Computed values

Formula & Symmetry & Method & Result & experiment \\
\hline
triclinic CoGd7I12 & P1 & r²SCAN+rVV10 & mean phonon frequency 91 cm-1; Debye temperature of the mean phonon frequency 175 K; widest phonon gap 65 cm-1; zero point energy 17.0 meV/atom; isochoric specific heat at 298 K 0.182 J/(g K) & - \\
ThHTeI & R3m & r²SCAN+rVV10 & mean phonon frequency (Th) 106 cm-1; mean phonon frequency (H) 881 cm-1; mean phonon frequency (Te) 109 cm-1; mean phonon frequency (I) 90 cm-1 & - \\
tetragonal NaPPdS4 & I4/mcm & r²SCAN & mean phonon frequency (Na) 106 cm-1; mean phonon frequency (Pd) 152 cm-1; mean phonon frequency (P) 408 cm-1; mean phonon frequency (S) 253 cm-1 & - \\
Hg3Te2Cl2 & I213 & r²SCAN+rVV10 & mean phonon frequency (Hg) 63 cm-1; mean phonon frequency (Te) 116 cm-1; mean phonon frequency (Cl) 109 cm-1 & - \\
tetragonal Ca2F2Te & I4/mmm & r²SCAN & mean phonon frequency (Ca) 188 cm-1; mean phonon frequency (Te) 87 cm-1; mean phonon frequency (F) 264 cm-1 & - \\
tetragonal AgZr2 & I4/mmm & r²SCAN & mean phonon frequency (Zr) 152 cm-1; mean phonon frequency (Ag) 86 cm-1 & - \\
monoclinic La2O11Te4 & C2/c & r²SCAN & mean phonon frequency (La) 134 cm-1; mean phonon frequency (Te) 180 cm-1; mean phonon frequency (O) 393 cm-1 & - \\
L12 Fe3Ga & - & r²SCAN & mean phonon frequency (Fe) 211 cm-1; mean phonon frequency (Ga) 189 cm-1 & - \\
tetragonal MgRuSn4 & I4/mcm & r²SCAN & mean phonon frequency (Mg) 223 cm-1; mean phonon frequency (Ru) 149 cm-1; mean phonon frequency (Sn) 117 cm-1 & - \\
orthorhombic Cu2HgSe4Sn & Pmn2_1 & r²SCAN+rVV10 & mean phonon frequency 130 cm-1; Debye temperature of the mean phonon frequency 250 K; widest phonon gap 18 cm-1; zero point energy 24.3 meV/atom; isochoric specific heat at 298 K 0.251 J/(g K) & - \\
monoclinic O8Pd3Sr2 & C2/m & r²SCAN & mean phonon frequency (Sr) 148 cm-1; mean phonon frequency (Pd) 259 cm-1; mean phonon frequency (O) 448 cm-1 & - \\
monoclinic Ca2K3O6Ru & C2/m & r²SCAN & mean phonon frequency (K) 151 cm-1; mean phonon frequency (Ca) 237 cm-1; mean phonon frequency (Ru) 244 cm-1; mean phonon frequency (O) 385 cm-1 & - \\
kukharenkoite-(La) (Ba2C3FLaO9) & - & r²SCAN & mean phonon frequency (Ba) 100 cm-1; mean phonon frequency (La) 135 cm-1; mean phonon frequency (C) 1007 cm-1; mean phonon frequency (O) 488 cm-1; mean phonon frequency (F) 217 cm-1 & - \\
orthorhombic BaCa2O5Rh & Immm & r²SCAN & mean phonon frequency 298 cm-1; Debye temperature of the mean phonon frequency 572 K; widest phonon gap 93 cm-1; zero point energy 55.5 meV/atom; isochoric specific heat at 298 K 0.462 J/(g K) & - \\
orthorhombic La2S5Sn & Pbam & r²SCAN & mean phonon frequency (La) 108 cm-1; mean phonon frequency (Sn) 128 cm-1; mean phonon frequency (S) 221 cm-1 & - \\
scheelite-type ErO4V & - & r²SCAN & mean phonon frequency (Er) 129 cm-1; mean phonon frequency (V) 407 cm-1; mean phonon frequency (O) 449 cm-1 & - \\
hexagonal AsF5 & P6_3/mmc & r²SCAN+rVV10 & mean phonon frequency (As) 336 cm-1; mean phonon frequency (F) 343 cm-1 & - \\
orthorhombic LaO & Fddd & r²SCAN+rVV10 & mean phonon frequency 222 cm-1; Debye temperature of the mean phonon frequency 425 K; widest phonon gap 0 cm-1; zero point energy 41.2 meV/atom; isochoric specific heat at 298 K 0.287 J/(g K) & LaO (Fm-3m): Debye temperature 305 K (polycrystal, calorimetric, normal-state heat capacity) \\
orthorhombic Ca2S3Sr & Immm & r²SCAN & mean phonon frequency (Sr) 131 cm-1; mean phonon frequency (Ca) 176 cm-1; mean phonon frequency (S) 209 cm-1 & - \\
orthorhombic Ba3CaSn2 & Ibam & r²SCAN & mean phonon frequency (Ba) 66 cm-1; mean phonon frequency (Ca) 147 cm-1; mean phonon frequency (Sn) 84 cm-1 & - \\
triclinic FeO6Sc2Sn & P1 & r²SCAN+U & mean phonon frequency (Fe) 192 cm-1; mean phonon frequency (Sc) 280 cm-1; mean phonon frequency (Sn) 207 cm-1; mean phonon frequency (O) 429 cm-1 & - \\
MgIrO4 & Pnc2 & r²SCAN & mean phonon frequency (Mg) 313 cm-1; mean phonon frequency (Ir) 204 cm-1; mean phonon frequency (O) 472 cm-1 & - \\
LaMn3Ga4O12 & Im-3 & r²SCAN+U & mean phonon frequency (La) 146 cm-1; mean phonon frequency (Mn) 264 cm-1; mean phonon frequency (Ga) 236 cm-1; mean phonon frequency (O) 456 cm-1 & - \\
trigonal Bi2Ca2Se5 & P-3m1 & r²SCAN+rVV10 & mean phonon frequency (Ca) 179 cm-1; mean phonon frequency (Bi) 75 cm-1; mean phonon frequency (Se) 125 cm-1 & - \\